{"formula": "Cd10P2O4S9F4", "sg": "P1, No. 1", "xc": "r2SCAN+rVV10", "rigidity modulus [GPa]": 16, "elastic modulus (E) [GPa]": 43}
{"formula": "TlGa15As16", "sg": "I-43m, No. 217", "xc": "r2SCAN", "net magnetic moment μ [μB/atom]": 0.0}
{"formula": "Sm2Zr2O5SeS", "sg": "C2/m, No. 12", "xc": "HSE06", "remark": "4f levels left out", "calculated direct gap Eg^dir [eV]": 2.99, "calculated band gap with SOC [eV]": 2.87}
{"formula": "yttrium(III) selenide", "sg": "Pnma, No. 62", "case": "start: r²SCAN", "xc": "GW (G0W0 from r2SCAN)", "calculated VBM–CBM gap [eV]": 1.4}
{"formula": "ZnAlON", "sg": "P42/m", "xc": "r2SCAN", "calculated VBM–CBM gap [eV]": 2.6}
{"formula": "InSnS2Cl", "sg": "Pnma", "xc": "r2SCAN+rVV10", "incompressibility [GPa]": 23}
{"formula": "A15 Mo3Os(100)", "xc": "RPBE", "remark": "on the Mo2Os side of (100), next to Mo and Os, at a higher saddle than the lowest, with the bond at 1.78 Å", "DFT-RPBE transition state energy for dissociative chemisorption of N2 [eV]": 0.03}
{"formula": "TiV2Ru2", "sg": "I4/mmm", "case": "(112) surface", "xc": "r2SCAN", "specific surface energy [J/m²]": 3.0}
{"formula": "MgAuIn(331)", "sg": "F-43m, No. 216", "xc": "PBEsol", "specific surface energy [J/m²]": 0.9}
{"formula": "CrTiTaO6", "sg": "Pc, No. 7", "xc": "r2SCAN+U", "rigidity modulus [GPa]": 107, "elastic modulus (E) [GPa]": 276}
{"formula": "(H3O)Cd(HCl)Cl2F", "sg": "C2/m, No. 12", "xc": "r2SCAN+rVV10", "E_form [eV/atom]": -1.2}
{"formula": "Ti2V4N5", "sg": "Cmmm, No. 65", "xc": "r2SCAN", "net magnetic moment μ [μB/atom]": 0.0}
{"formula": "Ni6PtGe", "sg": "Fm-3m, No. 225", "case": "double counting: fixed, kelvin: 600", "xc": "r2SCAN+DMFT at 600 K with a fixed double counting, paramagnetic", "DMFT spectral gap in the paramagnetic state [eV]": 0.0}
{"formula": "Cu2Ga3Al3TeS9", "sg": "P1", "xc": "HSE06", "calculated direct gap Eg^dir [eV]": 2.89, "calculated band gap with SOC [eV]": 2.86}
{"formula": "MnPd7", "sg": "Fm-3m, No. 225", "xc": "r2SCAN", "largest site-resolved magnetic moment [μB]": 4.27, "magnetization [T]": 0.63, "modulus of the electron spin polarization P(EF) [%]": 56, "energetic preference for ferromagnetism over the lowest-lying alternative ordering [meV per magnetic atom]": 24}
{"formula": "NaBa12Ag6(321)", "sg": "Im-3, No. 204", "xc": "r2SCAN", "specific surface energy [J/m²]": 0.4}
{"formula": "Ag2CdSnSe2S2(100)", "sg": "C2, No. 5", "xc": "r2SCAN+rVV10", "remark": "may be polar", "specific surface energy [J/m²]": 0.9}
{"formula": "iron germanide", "sg": "Immm, No. 71", "xc": "r2SCAN", "largest site-resolved magnetic moment [μB]": 2.40, "magnetization [T]": 0.00, "modulus of the electron spin polarization P(EF) [%]": 0.00, "energetic preference for ferromagnetism over the lowest-lying alternative ordering [meV per magnetic atom]": -34.9, "observed": "FeGe (B20, P213): saturation moment per atom = 0.5 μB (bulk, field-saturated helimagnet); FeGe (B35-type hexagonal kagome (CoSn type), P6/mmm): ordered moment = 1.5 μB (single crystal, for Fe, neutron scattering)"}
{"formula": "BaCa7Mn15BeP16", "sg": "Cm", "xc": "r2SCAN", "net magnetic moment μ [μB/atom]": 0.0}
{"formula": "Rb3GdMgHfO6", "sg": "P-6c2, No. 188", "xc": "r2SCANh", "atomic volume [A^3/atom]": 16}
{"formula": "YbPtInGa(001)", "sg": "Pnma, No. 62", "xc": "r2SCAN", "remark": "on (001), next to Ga, In and Yb", "adsorption energy ΔE_ads of H2 dissociated into neighboring fragments, calculated with r2SCAN [eV]": -0.44}
{"formula": "NiIr2Ga2Ge2(001)", "sg": "P4/mmm, No. 123", "case": "no spin", "xc": "r2SCAN", "specific surface energy [J/m²]": 0.4}
{"formula": "HfPd3", "sg": "I4/mmm, No. 139", "xc": "r2SCAN", "net magnetic moment μ [μB/atom]": 0.0}
{"formula": "GaSnF7", "sg": "P21", "xc": "r2SCAN+rVV10, averaged at 300 K", "⟨mh*⟩ [m_e]": 10.76}
{"formula": "PbCdI4", "sg": "P2_1/c, No. 14", "xc": "r2SCAN+rVV10", "crystallographic density Dx [g/cm^3]": 5.48, "ΔE vs. competing phases [meV per atom]": 36, "cohesion energy [eV/atom]": 2.39}
{"formula": "WPN", "sg": "P-6m2", "case": "(10-14) surface", "xc": "r2SCAN", "specific surface energy [J/m²]": 1.9}
{"formula": "Ba3PbZrS6", "sg": "R-3c, No. 167", "xc": "r2SCAN", "E_form [eV/atom]": -2.0}
{"formula": "Mn(H2PO3)(H2PO2)", "sg": "Cc, No. 9", "case": "(40-1) surface", "xc": "r2SCAN+U+rVV10", "specific surface energy [J/m²]": 0.2}
{"formula": "α-rhodium(III) oxide", "xc": "r2SCAN+rVV10", "atomic volume [A^3/atom]": 10}
{"formula": "Li4Sr4Ga3AlN8", "sg": "Pm, No. 6", "xc": "r2SCAN", "crystallographic density Dx [g/cm^3]": 4.69, "ΔE vs. competing phases [meV per atom]": -5, "cohesion energy [eV/atom]": 4.04}
{"formula": "ScZrCo2Si2", "sg": "P21/m", "xc": "r2SCAN", "rigidity modulus [GPa]": 92, "elastic modulus (E) [GPa]": 229}
{"formula": "SrTh5Sb3", "sg": "I4/mmm, No. 139", "xc": "r2SCAN+rVV10", "calculated VBM–CBM gap [eV]": 0.0}